Task: estimate the PBEsol result for Zr3V3C2N4 (space group No. 156).
Answer: N(E) within ~0.4 eV of EF 0.509 states/eV per atom

Task: estimate the PBEsol result for GaAl5N5Sb (space group P3m1).
Answer: N(E) within ~0.4 eV of EF 0.088 states/eV per atom

Task: estimate the HISS result for GdYBi (space group No. 139).
Answer: N(E) within ~0.4 eV of EF 0.480 states/eV per atom, spin polarization ratio near the Fermi energy 4.89 % and highest spin magnetic moment among all atomic sites 7.795 μ_B

Q: What does BLYP give for CuCN2 (space group Cmcm)?
A: The N(E) within ~0.4 eV of EF is 0.529 states/eV per atom.

Q: What does HSE06 give for SrGaB2S6 (space group No. 148)?
A: The N(E) within ~0.4 eV of EF is 0.556 states/eV per atom.

Q: What does BEEF-vdW give for L10 FePt (space group P4/mmm)?
A: The N(E) within ~0.4 eV of EF is 0.749 states/eV per atom, the spin polarization ratio near the Fermi energy is -49.43 % and the highest spin magnetic moment among all atomic sites is 2.981 μ_B.
In the lab, it shows an ordered moment of 2.8 μB (for Fe, by neutron diffraction, on a bulk sample).

Q: What does r2SCAN give for Ta2Ru3VN6 (space group No. 187) (on the lattice of Ta2Nb3VN6)?
A: The N(E) within ~0.4 eV of EF is 0.755 states/eV per atom.

Q: What does r²SCAN+SOC give for MgLaScCd (space group No. 44)?
A: The N(E) within ~0.4 eV of EF is 1.000 states/eV per atom.